Q: What does LAK give for Li4MgP2 (Pmm2, No. 25)?
A: The mean atomic volume is 15.3 Å³ per atom.

In experiments on BaCo2(AsO4)2 (R-3), the ordered moment is 2.5 μB (single crystal, for Co, 1.8 K, VSM).
Q: What does r2SCAN meta-GGA give for BCAO (BaCo2(AsO4)2) (R-3, No. 148) (remark: the magnetic order is undecided)?
A: The highest magnetic moment on any atom is 2.57 μB, the saturation magnetisation μ_0M_s is 0.41 T and the energy of the lowest non-ferromagnetic order relative to the ferromagnetic state is 0.0 meV per magnetic atom.